Formula; Space group; System; Theory; Remark; Result; observed
Nb4Pt5Sn5; #1; Zn_Pt center (7-fold site), 1 in 10; DFT-HSE06; doubtful: the moment doesn't fit the electron count, so bands are partly filled on this k-mesh; "calculated widest gap near the Fermi level 0.581 eV; calculated gap between filled and empty levels 0.000 eV; net spin moment of the cell 1 μB; largest spin moment on one atom 0.542 μB"; -
NbW4CrN6; #187; Cr_W× center (site 2 of 2), 48-atom cell; DFT-PBEsol; "not the ground state; doubtful"; "density of states within about 0.4 eV of the Fermi level 0.536 states/eV per atom; spin polarisation near the Fermi level 10.66 %; net spin moment of the cell 3.953 μB; largest spin moment on one atom 1.717 μB"; -
Sn5Ge7; #143; Al_Sn center (next to 1 Ge and 3 Sn), 1 in 15; MACE-MPA-0 (machine-learned potential); -; substitution energy 0.2 eV; -
Al8Ge; #139; Zn_Al center (next to 11 Al and 1 Ge), 1 in 24; DFT-PBEsol; doubtful; substitution energy 0.1 eV; -
ordered Cd0.8Hg0.2Se; #119; -; Stillinger-Weber (force field); -; volume 28 Å³/atom; -
KScSeTe; R3m; (11-20) surface, 6.1 Å film; DFT-r2SCAN; -; ionization energy 4.5 eV; -
ordered Zr0.5Ti0.5O2; #109; (110) surface plane, 4.7 Å film; r2SCAN+rVV10; -; electron affinity 3.8 eV; -
Ni2Al9; #14; Al_Ni× center, 44-atom cell, Al-rich; DFT-r2SCAN; -; defect formation energy 1.4 eV; -
PtCuGa4; #123; (101) surface plane, 13.5 Å film; SevenNet-l3i5 (machine-learned potential); -; surface energy 0.6 J/m2; -
ordered InP0.4As0.6; #5; (100) surface plane, 14.2 Å film; HISS; -; calculated smallest direct gap 1.531 eV; InP0.4As0.6 (alloy, F-43m): band gap = 0.79 eV (film, 77 K, photoluminescence)
CdZn4S2Se3; Imm2; (100) surface, 7.9 Å film; r2SCAN+D3(BJ)-ATM; -; ionization energy 6.1 eV; -
Ca2YAu3; #65; (010) surface plane, 22.8 Å film; r2SCAN+SOC; -; work function 2.9 eV; -